First-principles data

Calculations on U<sub>3</sub>MnSb<sub>5</sub> (P6<sub>3</sub>/mcm, #193) with r2SCAN meta-GGA yield a V/N of 26 Å³ per atom. With r2SCAN+rVV10, we obtain for C<sub>18</sub>H<sub>12</sub>Br<sub>2</sub> (P2<sub>1</sub>/c, #14) a V/N of 11 Å³ per atom. Calculations on Ti (titanium) (R-3m, #166) with r2SCAN meta-GGA yield a V/N of 17 Å³ per atom. As measured, Ti (P63/mmc) has a volume of 17.66 Å³/atom (diffraction). Calculations on K<sub>2</sub>Cr<sub>2</sub>SnS<sub>6</sub> (C2/m, #12) with r2SCAN meta-GGA yield a V/N of 23 Å³ per atom. With r2SCAN meta-GGA, we obtain for Ni<sub>7</sub>GeAs<sub>2</sub> (I4/mmm, #139) a V/N of 12 Å³ per atom. With r2SCAN meta-GGA, we obtain for GdPtSbO<sub>6</sub> (P312, #149) a V/N of 13 Å³ per atom. With r2SCAN+rVV10, we obtain for MnPtS<sub>4</sub> (C2/m, #12) a V/N of 19 Å³ per atom. Calculations on LaZrGa3 (Cmcm) with r2SCAN meta-GGA yield a V/N of 22 Å³ per atom.